Crystal	Space group	Case	Theory	Remark	Result	experimental value
Hf3Zr2N5	Cm	neutral Hf vacancy (site 2 of 3), 30-atom cell	DFT-HSE06	-	D(E) averaged from about 0.4 eV below to about 0.4 eV above EF 0.243 states/eV per atom	-
GaCo4Mn3 (100) surface	I4/mmm, no. 139	4.0 Å thick	DFT-HSE06	-	D(E) averaged from about 0.2 eV below to about 0.2 eV above EF 0.260 states/eV per atom; near-EF spin polarization 22.31 %; largest single-site spin moment (m_max) 4.229 μ_B	-
KO3Br	R3m, no. 160	-	DFT-PBEsol	-	average volume per atom 16.6 Å^3/atom	volume = 16.95 Å³/atom (diffraction)
ScAuZn	P-62m	-	DFT-PBEsol	-	D(E) averaged from about 0.4 eV below to about 0.4 eV above EF 0.639 states/eV per atom	-
Pb5Mg2S5Se2	Cm, no. 8	neutral missing selenium atom (V_{Se}) (next to 6 Mg), relative to the pure elements, supercell of 42 atoms	AM05	doubtful: it includes the strain energy of another functional's geometry	defect formation energy 3.35 eV	-
SnTa3	P4/mmm, no. 123	arsenic at the tin position (As_{Sn}), 1 out of 8	DFT-PBEsol	-	substitution energy E_sub -0.14 eV	-
InK4Br2Cl3	C2/m, no. 12	-	r²SCAN+D3(BJ)	doubtful: it includes the strain energy of another functional's geometry	E_f -1.95 eV atom⁻¹	-
bixbyite Gd2O3	-	hydrogen at the oxygen position (H_{O}), 1 out of 24	DFT-PBEsol	-	cell length a 10.73 Å; average distance from the dopant site to its 4 nearest neighbors 2.392 Å; ΔV_atom/V_atom 0.318 %	-
CuYSe2	P21/c, no. 14	scandium at the yttrium position (Sc_{Y}), 1 out of 8	DFT-r2SCAN	-	calculated width of the largest electronic gap close to EF 1.157 eV; calculated HOMO-LUMO energy gap ΔEHL 1.157 eV	-
SrB2NbO6	R-3, no. 148	-	BEEF-vdW	-	D(E) averaged from about 0.4 eV below to about 0.4 eV above EF 0.693 states/eV per atom	-
TiAu	-	(100) film, about 14 Å thick, with Cu for the outermost Au	DFT-PBEsol	-	electron work function 4.14 eV	-
TiHf5N5 (100) surface	C2/m, no. 12	4.7 Å thick	DFT-r2SCAN	-	surface energy σ 3.14 J m-2	-